Computed values

Task: estimate the r²SCAN result for La₅Ir₂Hg₂ (#64).
Answer: density 9.47 g/cm³, energy above competing phases 36 meV/atom, cohesive energy 4.54 eV/atom and states at Fermi level 0.81 per eV per atom

Q: What does r²SCAN give for a (112) slab of NaLi₂In₆ (#71)?
A: The work function is 3.60 eV.

Task: estimate the HSE result for Ag₁₆Ga₈B₈TeSe₃₁ (#1).
Answer: computed band gap with spin-orbit coupling 1.83 eV, density 5.77 g/cm³ and energy above competing phases 31 meV/atom

Task: estimate the r²SCAN result for a (105) slab of Fe₃Ni₂ (#139).
Answer: surface energy 2.33 J/m²

Q: What does r2SCAN+rVV10 give for Lu2O3 (Ia-3)?
A: The elongation of the equilibrium shape is 1, the flatness of the equilibrium shape is 1, the mean surface energy of the equilibrium shape is 1.354 J/m², the formation energy of a 5 nm particle is -3.751 eV per atom and the sphericity of the equilibrium shape is 0.85.

Q: What does r²SCAN give for NaNi₂Al₉ (#191) (face: (1 0 0))?
A: The surface energy of the lowest termination of (100) is 0.63 J/m² and the work function of the lowest termination of (100) is 2.62 eV.

Q: What does r2SCAN+rVV10 give for a (100) slab of TiAs₂O₇ (titanium pyroarsenate) (#15)?
A: The surface energy is 0.86 J/m².

Task: estimate the r²SCAN result for half-Heusler TbNiSb (#216).
Answer: volume 21.2 Å³ per atom
Experiment gives TbNiSb (F-43m) a volume of 21.11 Å³/atom (diffraction).

Task: estimate the r²SCAN result for chalcopyrite magnesium silicon phosphide (#122).
Answer: density 2.28 g/cm³ and cohesive energy 3.81 eV/atom
In experiments on MgSiP2 (I-42d), the density is 2.296 g/cm³ (chalcopyrite, X-ray).

Q: What does r²SCAN give for Li₃Cu₄ (#146)?
A: The formation energy is 0.01 eV per atom.

Task: estimate the r2SCAN+rVV10 result for C₆H₈N₄S (#15).
Answer: bulk modulus 16 GPa

Task: estimate the r²SCAN result for Sc4AgZn3 (R-3m).
Answer: formation energy -0.37 eV per atom

Task: estimate the r2SCAN+rVV10 result for CuMg2GaS4 (Pmn21).
Answer: density 3.15 g/cm³, energy above competing phases 51 meV/atom and cohesive energy 4.04 eV/atom

Q: What does LDA give for W5Si3 (I4/mcm)?
A: The shear modulus is 134 GPa and the Young's modulus is 349 GPa.

Task: estimate the HSE result for Ag₇CoSb₈S₈ (#1).
Answer: computed band gap 0.72 eV

Q: What does r²SCAN give for YTa3N6 (P21/m)?
A: The density is 10.43 g/cm³, the energy above competing phases is 59 meV/atom and the cohesive energy is 7.02 eV/atom.

Q: What does r²SCAN give for V2Fe3Pt3 (Pmmm)?
A: The shear modulus is 103 GPa and the Young's modulus is 262 GPa.

Task: estimate the r²SCAN result for the (10-14) surface of ScWN3 (R3c).
Answer: surface energy 1.54 J/m²

Task: estimate the r²SCAN result for a (111) slab of LuNiO₃ (lutetium nickelate) (#62).
Answer: adsorption energy of H by r2SCAN -2.40 eV, adsorption energy of CH3 by r2SCAN -1.15 eV and adsorption energy of H less that of CH3 by r2SCAN -1.25 eV

Q: What does r²SCAN give for a (2̄12) slab of Zr₇N₈ (#2) (remark: on (−212), O next to Zr, H to N)?
A: The energy of H2O's fragments side by side in r2SCAN is -1.67 eV.

Task: estimate the r²SCAN result for a (111) slab of one-dimensional long-period superstructure PdCu₃ (#123).
Answer: surface energy 1.82 J/m²

Q: What does r2SCAN+rVV10 give for orthorhombic perovskite YGaO₃?
A: The formation energy is -3.08 eV per atom.

Task: estimate the the study of a defect (r2SCAN, against HSE06's band edges) result for interstitial H (Hᵢ) in In₄SnSe₄ (#205).
Answer: defect's formation energy in mid-gap, under the growth that favours it 1.05 eV

Task: estimate the r²SCAN result for the (10-11) surface of ZrCu2P2 (P-3m1) (slab: large).
Answer: adsorption energy of Cl by r2SCAN -1.21 eV